formula, symmetry, method, computed band gap [eV], measured
Na2HgSiTe4, I-42m, HSE06, 0.85, -
ZrGeO4, I41/amd, r2SCAN, 5.12, -
CaZnTi2O6, R3, DD-r2SCANH with spin-orbit coupling, 5.05, -
RbInH4, I41/a, G0W0 with spin-orbit coupling, 6.63, -
Ag2PtBr6, P-31m, DD-r2SCANH with spin-orbit coupling, 1.16, -
TlVO2F2, Ama2, r2SCAN, 1.96, -
monoclinic indium germanate, -, HSE06, 3.89, band gap = 4.43 eV
Ba2HfTiO6, Amm2, HSE06, 4.41, "BaHf0.5Ti0.5O3 (alloy, amorphous): optical gap = 4.6 eV (film, spectroscopic ellipsometry)"
WC-type hafnium monosulfide, P-6m2, r2SCAN, 0.00, -
Mg2PdAs, Fm-3m, r2SCAN, 0.00, -
HBrO, P212121, HSE06, 3.11, -
PbUO2F4, C2/m, HSE06, 4.10, -
KAcO2, P63/mmc, r2SCAN, 3.53, -
KSrF3, R3c, DD-r2SCANH with spin-orbit coupling, 12.09, -
Li3LuF6, C2/m, r2SCAN+rVV10, 7.45, -
wurtzite zinc telluride, -, DD-RSH-CAM with spin-orbit coupling, 2.53, "ZnTe (P63mc): band gap = 2.3 eV (nanostructure, micro-photoluminescence of single nanowires at room temperature)"
K3Na2ThP3, C2/m, HSE06, 1.97, -
NaIrPbH6, P3m1, DD-r2SCANH with spin-orbit coupling, 3.21, -
niobium dioxyfluoride, Cc, HSE06, 3.67, "NbO2F (alloy, Pm-3m): band gap = 3.1 eV (diffuse reflectance)"
ZnAlAsTe, R3m, GW (G0W0 from r2SCAN), 2.22, -
BiBO3, Cc, HSE06, 4.58, -
Cs2AuP, Cmcm, HSE06, 1.28, -
BaZn2F6, P-31m, HSE06, 7.12, -
RbNbSe2S, Cmc21, HSE06, 0.00, -